First-principles data

Crystal; Symmetry; Case; Theory; Remark; Result; experiment
TaMnFe2Co4As4; Pm, monoclinic; -; r2SCAN+rVV10; doubtful: it includes the strain energy of another functional's geometry; energy of formation -0.23 eV/atom; -
VNbCSn; P-6m2; -; TM; -; density of states within about 0.4 eV of the Fermi level 0.647 states/eV per atom; -
Ti2TaSi2; P4/mbm; (100) surface, 10.0 Å film; DFT (PBEsol); -; surface energy 2.91 J/m2; -
MgBi2O6; P42/mnm; -; r2SCAN+D3(BJ); -; "calculated widest gap near the Fermi level 2.093 eV; calculated gap between filled and empty levels 0.157 eV"; band gap 1.66 eV (trirutile, powder, UV-Vis diffuse reflectance)
Ta4Co3; P6/mmm, hexagonal; -; hybrid DFT (HSE06); -; density of states within about 0.4 eV of the Fermi level 0.617 states/eV per atom; -
ordered BaIn3.5Al0.5; P-4m2, tetragonal; neutral In on the Al site, 40-atom supercell, referenced to the pure elements; DFT (r2SCAN); -; defect formation energy -0.46 eV; -
LaCuO3; Ama2, orthorhombic; -; r2SCAN+rVV10; -; energy of formation -2.29 eV/atom; -
Be17Zr2; R-3m, rhombohedral; neutral Zr vacancy, Be-rich limit, 38-atom supercell; DFT (LDA); doubtful: it includes the strain energy of another functional's geometry; defect formation energy 2.88 eV; -
ZrIn2Ga; I4/mmm; (100) surface, 6.1 Å film; DFT (r2SCAN); -; work function 4.24 eV; -
Ba2SrPd4Bi3; C222; Pb substituting for Bi (5-fold site), 1 in 9; r2SCAN+rVV10; -; substitution energy 0.33 eV; -
MoPt3; P4/mmm; neutral Pt vacancy (next to 12 Pt), 36-atom cell; DFT (PBEsol); -; density of states within about 0.4 eV of the Fermi level 0.855 states/eV per atom; -
Sc7CoCl12; R-3; -; DFT (PBEsol); -; "calculated gap between filled and empty levels 0.083 eV; calculated widest gap near the Fermi level 0.295 eV"; -
CsCl-type ruthenium monosilicide; -; Rh-on-Si substitution, substitution level 1/16; r2SCAN+D3(BJ)-ATM; -; density of states within about 0.4 eV of the Fermi level 0.223 states/eV per atom; -
La2Pd6Al; P-3m1, trigonal; (10-10) surface plane, 9.9 Å slab; DFT (PBEsol); -; density of states within about 0.2 eV of the Fermi level 0.435 states/eV per atom; -
ordered Ga0.4Al0.6; R-3m, rhombohedral; (10-11) surface plane, 5.0 Å slab; hybrid DFT (HSE06); doubtful; density of states within about 0.2 eV of the Fermi level 0.305 states/eV per atom; -
Ti4Ru5Al; P4/mmm, tetragonal; (101) surface plane, 6.0 Å slab; DFT (r2SCAN); -; work function 3.56 eV; -
B19 VPt; Pmma; (001) surface, 4.7 Å film; rev-vdW-DF2; -; work function 5.38 eV; -
Zr4Ag; I4/m, tetragonal; (101) surface plane, 10.7 Å slab; DFT (PBEsol); -; calculated band gap 0.00 eV; -
tausonite (strontium titanate); -; W-on-Ti substitution, substitution level 1/8; DFT (r2SCAN); doubtful: the moment doesn't fit the electron count, so bands are partly filled on this k-mesh; "net spin moment of the cell 1.33 μB; largest spin moment on one atom 0.237 μB"; -
Ta2GeO6; Cc; Sn substituting for Ge, 1 in 4; DFT (r2SCAN); -; "lattice constant a 16.98 Å; lattice constant b 4.862 Å; lattice constant c 5.548 Å; mean distance from the doped site to its 3 nearest neighbours 2.212 Å; change in volume per atom 0.643 %"; -
BaNiZnAs2; I-4m2; (100) surface, 8.2 Å film; DFT (r2SCAN); -; work function 3.86 eV; -
V9Ir; C2/m; (010) surface, 4.2 Å film; r2SCAN+rVV10; -; surface energy 3.16 J/m2; -
Ti2NbIn; Fm-3m; (110) surface, 9.2 Å film; MS-PBEl; -; density of states within about 0.2 eV of the Fermi level 1.150 states/eV per atom; -
VMo6; R-3m, rhombohedral; (10-11) surface plane, 3.7 Å slab; HSE12s; doubtful: it includes the strain energy of another functional's geometry; surface energy 3.33 J/m2; -